Crystal & Symmetry & Case & Functional & Result & observed \\
\hline
cubic intermetallic Li$_{2}$RhGa & No. 216 & compare: elements & RPBE & volume calculated with the RPBE functional 13.91 A^3/atom; RPBE formation energy -0.458 eV atom⁻¹ & volume = 13.72 Å³/atom (diffraction) \\
monoclinic intermetallic Li$_{3}$MgAu$_{2}$ & No. 12 & - & r²SCAN, intrinsic part, bands filled at 300 K & unconventional spin Hall conductivity (r²SCAN, spin polarisation along the spin flow) 133 ħ/e S/cm; r2SCAN SHC 46 ħ/e S/cm & - \\
tetragonal yttrium telluride (Y$_{2}$Te) & No. 139 & - & r²SCAN+rVV10 & bulk modulus K 65 GPa & - \\
SiS & Pnma & - & r2SCAN meta-GGA & bulk modulus K 26 GPa & - \\
Mn3Co4Ge & R-3m & (10-10) surface & r2SCAN meta-GGA & workfunction 4.28 eV & - \\
monoclinic scandium hafnium nitride (ScHf$_{6}$N) & No. 15 & (2 2 -1) surface & r2SCAN meta-GGA & surface energy per unit area 1.97 J/m^2 & - \\
2H-tungsten diselenide & No. 194 & - & r²SCAN+rVV10 & enthalpy of formation -0.61 eV atom⁻¹ & formation enthalpy = -190.2 kJ/mol (298.15 K, third-law evaluation of vapour pressures at 1173-1423 K, uncertainty 10 kJ/mol, Knudsen effusion) \\
monoclinic Y$_{2}$C$_{2}$Te & No. 15 & - & r2SCAN meta-GGA & bulk modulus K 78 GPa & - \\
orthorhombic sodium zinc selenide (Na$_{2}$ZnSe$_{2}$) & No. 72 & - & HSE06 hybrid DFT & computed smallest valence-to-conduction band separation at the same k-point 2.94 eV & band gap = 2.9 eV (powder, diffuse reflectance) \\
PbSb2O6-type calcium metaantimonate & - & - & HSE06 hybrid DFT & computed smallest valence-to-conduction band separation at the same k-point 5.10 eV; computed band-gap energy (incl. SOC) 4.79 eV & band gap = 3.6 eV (layered structure) \\
tetragonal intermetallic TiCoGa$_{5}$ & No. 123 & - & r2SCAN meta-GGA & width of the energy window where the principal components of Re ε differ in sign 0.00 eV; chroma C* 2; L* 75.5; a* 0.00; b* component in CIE L*a*b* color space -2; minimum ħω_p over polarizations 3.62 eV & - \\
orthorhombic vanadium cobalt boride (VCoB$_{3}$) & No. 63 & - & r2SCAN meta-GGA & r2SCAN electron-phonon resistivity at 300 K in the lowest-resistivity direction, including any SOC correction 12.82 μΩ cm & - \\
monoclinic radium silver oxide (Ra$_{4}$Ag$_{2}$O$_{7}$) & No. 14 & - & r²SCAN+U & magnetic moment 0.00 μB per atom & - \\
orthorhombic calcium gallium oxide (Ca$_{5}$Ga$_{6}$O$_{14}$) & No. 36 & - & HSE06 hybrid DFT & computed smallest valence-to-conduction band separation at the same k-point 4.90 eV; volumetric mass density 4.10 g/cc; formation energy with respect to competing phases -2 meV per atom & - \\
SrY2Se4 & Pnma & - & r²SCAN+rVV10 & m*$_{DOS}$,e 0.61 m_e; m*$_{DOS}$,h 1.18 m_e; minimum CB to CB+1 separation ΔE$_{min}$ around the CBM 0.22 eV; electron effective mass in the lightest direction 0.30 m_e; m*$_{e}$ along the heaviest axis 1.16 m_e; energy separation between the CBM and the opposite-spin conduction band edge 0.00 eV & - \\
trigonal lithium bismuth sulfide (Li$_{3}$BiS$_{3}$) & No. 162 & - & r2SCAN meta-GGA & magnetic moment 0.00 μB per atom & - \\
orthorhombic ordered Mg$_{0.75}$Hg$_{0.25}$O (1 1 0) & No. 31 & - & r²SCAN+rVV10 & surface energy per unit area 1.34 J/m^2 & - \\
orthorhombic La$_{4}$O$_{4}$Se$_{2}$S & No. 38 & temperature: 300, mass of: Se, mass: 32.1 & Boltzmann equation in the hybrid HSE06, with Se's mass set to 32.1 & relative coherence contribution to the lattice thermal conductivity at 300 K (BTE, HSE06, mass of one element modified) 5.53 %; proportion of heat-carrying phonon scattering due to 4-phonon interactions at 300 K (Peierls-Boltzmann equation, HSE06 hybrid functional, one element assigned a different mass) 6.5 %; phonon mean free path at 50% cumulative lattice thermal conductivity at 300 K (BTE, HSE06, one element's mass changed) 20.4 nm; a-axis lattice thermal conductivity at 300 K (BTE, HSE06, atomic mass of one element modified) 4.59 W/mK; b-axis lattice thermal conductivity κ$_{lat}$ at 300 K with mass substitution on one element (HSE06, phonon BTE) 6.02 W/mK; κ$_{lat}$,c (300 K, BTE, HSE06, mass substitution on one element) 2.40 W/mK & - \\
tetragonal ordered MgTe$_{0.75}$Se$_{0.25}$ & No. 115 & - & HSE06 hybrid DFT & κ$_{L}$ along a at 300 K (HSE06, BTE) 11.97 W/mK; lattice thermal conductivity κ$_{b}$ at 300 K from HSE06 BTE calculations 11.97 W/mK; HSE06 lattice thermal conductivity κ$_{lat}$ in the c direction at 300 K from the phonon Boltzmann equation 9.97 W/mK; Λ at κ$_{cum}$/κ$_{L}$ = 0.5 (HSE06 phonon BTE, 300 K) 119.6 nm; average isotopically pure lattice thermal conductivity at 300 K (BTE, HSE06) 11.86 W/mK; four-phonon scattering fraction for heat-carrying phonons at 300 K (BTE, HSE06) 15.5 % & - \\
triclinic ordered Hf$_{0.75}$Ti$_{0.25}$O$_{2}$ (-1 1 1) & No. 2 & - & r2SCAN meta-GGA & surface energy per unit area 1.35 J/m^2 & - \\
orthorhombic intermetallic TiNb$_{4}$Mo$_{3}$ & No. 47 & - & r2SCAN meta-GGA & enthalpy of formation -0.09 eV atom⁻¹ & - \\
orthorhombic Sc$_{3}$As$_{2}$Se & No. 71 & - & r2SCAN meta-GGA & phonon contribution to the resistivity at T = 300 K along the best-conducting axis 16.40 μΩ cm & - \\
antiperovskite Co$_{3}$CuN & - & - & r2SCAN meta-GGA & site magnetic moment (max.) 1.57 μB; volume magnetization μ$_{0M}$ 1.11 T; absolute value of the spin polarization at E$_{F}$ 50 %; energy change from FM to the most stable non-FM ordering 78 meV per magnetic atom & - \\
n = 3 Ruddlesden–Popper Sr$_{4}$Ti$_{3}$O$_{10}$ & - & - & r²SCAN, harmonic & min ω$_{opt}$(Γ) (r2SCAN, < 0 if imaginary) 52 cm-1; maximum Γ-point phonon frequency ω$_{max}$ (r²SCAN, no non-analytic term correction) 737 cm-1; minimum r2SCAN phonon frequency at cell-doubling zone-boundary points (negative if imaginary) 12 cm-1; r²SCAN minimum phonon frequency (negative if imaginary, otherwise set to 0) 0 cm-1; maximum phonon frequency (r2SCAN) 831 cm-1; r2SCAN phonon frequency averaged over all modes 310 cm-1 & - \\
cubic ordered ZnTe$_{0.25}$Se$_{0.75}$ & No. 215 & - & DD-r²SCANH with spin-orbit coupling & difference between the lowest direct and fundamental band gaps (E$_{dir}$ − E$_{g}$) in DD-r2SCANH 0.00 eV & - \\
CdGa4Sb4Se & R3m & - & HSE06+D3 & magnetic moment 0.00 μB per atom & - \\
tetragonal zirconium germanide (Zr$_{3}$Ge$_{2}$) & No. 127 & (2 1 1) surface & r2SCAN meta-GGA & surface energy per unit area 1.79 J/m^2 & - \\
alpha-cristobalite germanium dioxide & - & - & HSE06 hybrid DFT & computed smallest valence-to-conduction band separation at the same k-point 5.45 eV; computed band-gap energy (incl. SOC) 5.45 eV & GeO2 (rutile, P42/mnm): band gap = 4.68 eV (10 K, optical absorption), band gap = 4.6 eV \\
Li2ZnGeO4 & Pc & - & r2SCAN meta-GGA & low-frequency dielectric constant 6.6 & - \\
RhO2 & Pa-3 & - & r2SCAN meta-GGA & enthalpy of formation -0.91 eV atom⁻¹ & RhO2 (P42/mnm): formation enthalpy = -245 kJ/mol (extrapolated from measurements at 850 to 1,050 K, at 298 K, from a solid-state electrochemical cell's emf) \\
NdIrGeSi & Cmcm & - & r2SCAN meta-GGA & a* − b* -9.4 & - \\
NaNi(SO4)F & C2/c & - & r²SCAN+U & volumetric mass density 3.60 g/cc; formation energy with respect to competing phases -13 meV per atom & - \\